Computed values

At the HSE level, grossite (CA2) shows a calculated band gap Eg of 5.83 eV.

At the r²SCAN's bands fitted to HSE06's (with spin-orbit coupling) level, tetragonal CdBeSe2 in I-42d, #122 shows an Eg of the adopted band structure in HSE06 with spin-orbit interaction of 2.65 eV.

At the r²SCAN level, the monoclinic Zr4Al2S (20-3) surface in C2/m, #12 shows a surface energy σ of 1.63 J/m2.

According to HSE, orthorhombic ordered Cs0.5Li0.5Br0.5Cl0.5 in Cmcm, #63 has a calculated minimum direct band gap of 6.12 eV and a calculated Eg^SOC of 6.00 eV.

According to r²SCAN+U, stibivanite-2O (VSb2O5) has a net magnetization of 0.00 μ_B/atom.

At the Boltzmann equation in r²SCAN, with Ba's mass set to 87.6 level, orthorhombic Ba2Ga2O5 in Pbca, #61 (temperature: 300, mass of: Ba, mass: 87.6) shows an average lattice thermal conductivity at 300 K (BTE, r2SCAN) with the atomic mass of one element changed of 2.07 W/m-K, a lattice thermal conductivity along the most conductive direction at 300 K (BTE, r2SCAN, atomic mass of one element changed) of 2.48 W/m-K, a smallest principal component of the lattice thermal conductivity tensor at 300 K from the Boltzmann transport equation with r²SCAN and a modified mass for one element of 1.55 W/m-K, a ratio of maximum to minimum directional lattice thermal conductivity at 300 K from the Boltzmann transport equation with r2SCAN and an altered atomic mass for one element of 1.60, an isotopically pure average lattice thermal conductivity at 300 K (r2SCAN, BTE, one element's mass changed) of 2.11 W/m-K and a mean fractional linewidth ⟨Γ/ω⟩ at T = 300 K from the phonon BTE (r2SCAN, one element assigned a different mass) of 2.65 %.

According to anisotropic Eliashberg theory in r²SCAN, alpha-V3S has a Tc (anisotropic Eliashberg, r2SCAN, any SOC correction included) of 4.8 K.

Experimentally, AgSnF6 (P-1) has a volume of 14.73 Å³/atom (diffraction). At the HSEsol level, AgSnF6 in P-1 shows a V/N of 15.3 Å3/atom.

According to HSE, orthorhombic Ta2Ni3S8 in Pbam, #55 has a calculated band gap Eg of 1.09 eV.

At the r²SCAN level, orthorhombic Sc5WRu6 in Cmmm, #65 shows a V/N of 16.0 Å3/atom.

At the r²SCAN+U level, In2V2O7 in I41md (remark: without LO-TO splitting) shows a highest-frequency Γ mode without LO–TO splitting of 785 cm^-1.

According to HSE, orthorhombic SrY2Se4 in Pnma, #62 has a calculated band gap Eg of 2.22 eV.

At the Eliashberg theory (on r²SCAN's linear response, with PBEsol's spin-orbit correction) level, Ta2N in P-31m shows a Sommerfeld coefficient γ (r2SCAN, SOC-corrected where applicable) of 3.03 mJ/(mol K²), a Tc (anisotropic Eliashberg, r2SCAN, any SOC correction included) of 0.5 K, a λ of 0.42, a superconducting transition temperature from isotropic Eliashberg theory of 0.5 K, a clean-limit London penetration depth (r2SCAN, with any spin-orbit correction) of 61 nm and a r2SCAN superconducting coherence length in the clean limit, including any spin-orbit correction of 1055 nm.

According to r²SCAN+rVV10, Ca3N2 in Ia-3 has a net magnetization of 0.00 μ_B/atom.

At the r²SCAN level, orthorhombic Fe7Ni5 in Cmmm, #65 shows a bulk modulus K of 187 GPa.

At the Boltzmann equation in r²SCAN, with Zr's mass set to 178.5 level, Ba3Zr2O7 in I4/mmm (temperature: 300, mass of: Zr, mass: 178.5) shows a coherence fraction κC/(κP + κC) at 300 K from r2SCAN BTE calculations with one element's mass modified of 14.29 %, a four-phonon scattering fraction for heat-carrying modes at 300 K from the Boltzmann transport equation with r2SCAN and an altered atomic mass for one element of 19.2 %, a κ-weighted median phonon MFP at 300 K with mass substitution on one element (Boltzmann transport, r2SCAN meta-GGA) of 9.2 nm, an a-axis lattice thermal conductivity κ_lat at 300 K with mass substitution on one element (r2SCAN, phonon BTE) of 3.67 W/m-K, a b-axis lattice thermal conductivity at 300 K (BTE, r2SCAN) with the atomic mass of one element changed of 3.67 W/m-K and a r²SCAN Boltzmann transport lattice thermal conductivity κ_lat along c at 300 K with an artificial mass for one element of 2.01 W/m-K.

According to r²SCAN, the (101) surface of NaTmGeO4 in Pnma has a surface energy σ of 1.10 J/m2.

At the r²SCAN level, rhombohedral BiGe4Te5 in R-3m, #166 shows a ρ of 6.81 g/cm³, an energy above the convex hull of competing phases of 139 meV atom⁻¹, a cohesive energy (E_coh) of 2.90 eV per atom and a DOS(EF) of 0.44 per eV per atom.

At the GGA-PBEsol level, PdSbSe in P213 shows a modulus of rigidity (G) of 37 GPa and a Young's modulus of elasticity of 98 GPa.

According to r²SCAN, the orthorhombic FeCo2B (011) surface in Pnma, #62 has a workfunction of 4.45 eV.

According to r²SCAN, the orthorhombic ordered Zr0.25Ti0.75C (201) surface in Cmmm, #65 has a workfunction of 4.36 eV.

At the r²SCAN+DMFT at 600 K with a fixed double counting level, tetragonal MnGe2 in I4/mcm, #140 shows a T_vis of a 10 nm metal film from DMFT of 13 %, an energy gap of the paramagnetic phase in the DMFT optical-response calculation of 0.0 eV, an optical spectral weight ratio SW_DMFT/SW_band (0.5 eV cutoff) of 85 %, an α_DMFT(λ = 5000 nm) of 29.0 per μm, a DMFT reflectance at 5000 nm of 84 % and a solar-weighted absorptance of a smooth, flat surface from dynamical mean-field theory of 40.6 %.

According to r²SCAN, Mo4N3 in Imm2 has a ratio of the second-largest to the largest principal plasma energy of 0.99, a total solar absorptance of a smooth, flat surface of 41 %, a visible light transmittance of a film 200 nm thick of 0.00 %, a localised surface plasmon Q factor (−ε1/ε2) for 555 nm light of 0.00, an optical reflectance for 555 nm light of 54 % and an absolute reflectance anisotropy between polarizations at 555 nm of 11 points.

According to r²SCAN+rVV10, CaYSi2 in Amm2 has a V/N of 22.3 Å3/atom.